Compound; Symmetry; System; Functional; Remark; Result; expt.
Nb₃VC₂N₂; P3m1; -; BEEF-vdW; -; electronic density of states near the Fermi level (within about 0.2 eV) 0.622 states/eV per atom; -
PdCaTe; P6̄m2; -; rev-vdW-DF2; -; enthalpy of formation -0.99 eV per atom; -
eitelite MgNa₂C₂O₆; -; -; GGA-PBEsol; -; cell volume per atom 10.4 Å³ per atom; volume 10.54 Å³/atom (diffraction)
Pt₃V; Pm3̄m; uniaxial strain ε = +2% along [111]; GGA-PBEsol; -; "electronic density of states near the Fermi level (within about 0.2 eV) 1.085 states/eV per atom; DOS spin polarization near EF 74.04 %; largest atomic spin magnetic moment 1.435 μB; E(ε) − E(0) 6.764 meV/atom; uniaxial stress σ (positive in tension) 7.325 GPa"; unstrained Pt3V (phase not stated): ordered moment 1 μB (for V, 1.7 K, atomically ordered)
ordered Mg₀.₅Cd₀.₅SiP₂; I4̄; under biaxial strain of +2.4% in the (001) plane, other dimensions fixed; HSE; without LO-TO splitting; highest phonon wavenumber at q = 0 (without LO–TO splitting) 465 cm⁻¹; -
ilmenite-type magnesium metasilicate; -; -; HSE; -; theoretical lowest direct band-gap energy E_dir 8.300 eV; MgSiO3 (enstatite, Pbca): band gap 8.8 eV (300 K, normal-incidence specular reflectance)
TiAl; Cmme; -; GGA-PBEsol; doubtful: it relaxed to a cell whose proportions differ from the given one's by over 8%; cell volume per atom 16.1 Å³ per atom; -
ordered BeSnP₀.₅As₁.₅; C2; -; PET-OMAD-S (machine-learned potential); without LO-TO splitting; highest phonon wavenumber at q = 0 (without LO–TO splitting) 563 cm⁻¹; -
Zr₃SeS₂; R32; -; GGA-PBEsol; -; "S-wave velocity of the polycrystalline material 3.724 km/s; Debye temperature ΘD from the average sound velocity 469.4 K"; -
cubic titanium carbide; -; uniaxial strain ε = +0.75% along [001]; MEAM (force field); without LO-TO splitting; highest phonon wavenumber at q = 0 (without LO–TO splitting) 702 cm⁻¹; -
SC16 gallium arsenide; Pa3̄; uniaxial strain ε = +3% along [001]; LDA; -; cell volume per atom 20.7 Å³ per atom; unstrained GaAs (F-43m): volume 22.59 Å³/atom (diffraction)
WCd₂MgO₆; R3; at the lattice parameters of MgZn₂WO₆; HSE; -; theoretical Eg 4.14 eV; -
ScOBr (scandium oxybromide); Imma; -; r²SCAN; doubtful: it includes the strain energy of another functional's geometry; enthalpy of formation -2.98 eV per atom; -
Sc3GaAlN5; I4mm; -; LDA; -; enthalpy of formation -1.74 eV per atom; -
CsK2TlCl4; P2/m; +2.4% biaxial strain in the (001) plane; MACE-MPA-0 (machine-learned potential); -; "E(ε) − E(0) 3.423 meV/atom; avg. in-plane stress (+ = tension) 0.625 GPa"; -
niobium gallium carbide MAX phase; -; under biaxial strain of +1.5% in the (0001) plane, other dimensions fixed; HSE; -; "electronic density of states near the Fermi level (within about 0.2 eV) 0.353 states/eV per atom; E(ε) − E(0) 8.289 meV/atom; avg. in-plane stress (+ = tension) 5.691 GPa"; -
Al₄CuTa; P4/mmm; -; HSE; -; electronic density of states near the Fermi level (within about 0.2 eV) 0.401 states/eV per atom; -
ordered Sn₀.₆Si₀.₃Ge₀.₁; R3m; uniaxial strain ε = -0.5% along [112̄0]; r²SCAN; -; "lattice parameter a 4.349 Å; length of lattice vector c 53.32 Å; ρ_calc 4.975 g/cm^3; mean nearest-neighbour distance 2.589 Å; minimum distance from Sn to its nearest neighbors 2.593 Å; first-shell Sn bond distance (max.) 2.845 Å"; -
In₃Hg₃As₂PSe₃; Cm; +1.5% equibiaxial strain in (010); PET-MAD-S 1.6 (machine-learned potential); -; "E(ε) − E(0) 4.038 meV/atom; avg. in-plane stress (+ = tension) 1.444 GPa"; -
ordered Cs₀.₄Li₀.₆At; C2/m; +2.4% equibiaxial strain in (100); HSE; -; "theoretical lowest direct band-gap energy E_dir 3.731 eV; E(ε) − E(0) 1.833 meV/atom; avg. in-plane stress (+ = tension) 0.297 GPa"; -
GeSn₂; P3m1; uniaxial strain ε = +3% along [0001]; vdW-DF-cx; -; electronic density of states near the Fermi level (within about 0.4 eV) 0.165 states/eV per atom; -
AlSr₅; R32; -; r²SCAN; -; cell volume per atom 45.6 Å³ per atom; -
LaLuO₃ (lanthanum lutetium oxide); P3m1; -; GGA-PBEsol; -; incompressibility 135 GPa; -
Y2AsTe; R-3m; -; RPA@r2SCAN; -; enthalpy of formation -1.72 eV per atom; -
Sr₂SCl₂; R3̄m; -; rVV10; -; incompressibility 24 GPa; -
Sn3SeTe2; Immm; -; GGA-PBEsol; -; lowest q = 0 optical phonon frequency ν_opt (minus sign if imaginary) -51.22 cm⁻¹; -
ReB₂ (rhenium diboride); R3̄m; -; HSE; without LO-TO splitting; highest phonon wavenumber at q = 0 (without LO–TO splitting) 889 cm⁻¹; -
ordered Mg₀.₂₅Cd₀.₅Zn₀.₂₅Se; P4̄2m; -; GLLB-SC; -; me* 0.14 m0; -
Cs4K3RbTe4; P-43m; -; GW (G₀W₀@HSE06); -; theoretical Eg 3.40 eV; -
B4AlSb3As2; Imm2; +2.25% uniaxial strain along [001], other dimensions held; r²SCAN; -; "electronic density of states near the Fermi level (within about 0.2 eV) 0.063 states/eV per atom; E(ε) − E(0) 4.870 meV/atom; uniaxial stress σ (positive in tension) 3.802 GPa"; -
TiSnO₃; P2₁/m; -2.4% equibiaxial strain in (010); r2SCAN+rVV10; -; "first-shell Sn bond distance (max.) 2.258 Å; strain along the (010) plane normal 1.189 %"; -
Pd₂LaCaAs₂; P3̄m1; uniaxial strain ε = +3.6% along [112̄0]; vdW-DF-cx; -; "electronic density of states near the Fermi level (within about 0.2 eV) 0.479 states/eV per atom; uniaxial stress σ (positive in tension) 3.840 GPa"; -